First-principles data

TiPt3Si3Ge (space group Pm) (+2% uniaxial strain along [010]) was studied in PBEsol, where its atomic volume equals 15.5 Å^3/atom.
rock-salt quicklime (+2% biaxial strain in the (001) plane) was studied in r²SCAN+D3(BJ)-ATM, where its elastic strain energy equals 8.507 meV atom⁻¹ and its ⟨σ$_∥$⟩ (tension positive) equals 4.740 GPa.
Within SCAN, orthorhombic TiNbRu$_4$IrAl$_3$ (space group Amm2) is found to have a DOS within ~0.2 eV of E$_F$ of 0.319 states/eV per atom.
orthorhombic ZrV$_3$Si$_8$ (space group C222) was studied in PBEsol, where its DOS within ~0.4 eV of E$_F$ equals 0.421 states/eV per atom.
Within r²SCAN+D3(BJ), rhombohedral PbCdSSe (space group R3m) (at 2 GPa) is found to have a hole effective mass m$_h$* harmonically averaged over directions of 0.431 m_0.
Within PET-OMat-S (machine-learned potential), tetragonal mercury(I) chloride (space group I4/mmm) (remark: doubtful: it includes the strain energy of another functional's geometry) is found to have a formation energy of -0.66 eV/atom. In the lab, it shows a formation enthalpy of -264.8 kJ/mol for Hg2Cl2 (calomel, 298 K).
Within PBEsol, greenockite (cadmium sulphide) (+1% uniaxial strain along [11-20]) (remark: without LO-TO splitting) is found to have a maximum zone-center phonon frequency (no LO-TO splitting) of 297 cm^-1. Experimentally, CdS (F-43m) has a highest zone-centre phonon of 246 cm⁻¹ (film, 4.1 nm, 100 K, in situ resonant Raman).
Within revPBE, MgZnO2 (space group P3m1) (remark: doubtful) is found to have a hole effective mass m$_h$* harmonically averaged over directions of 0.783 m_0.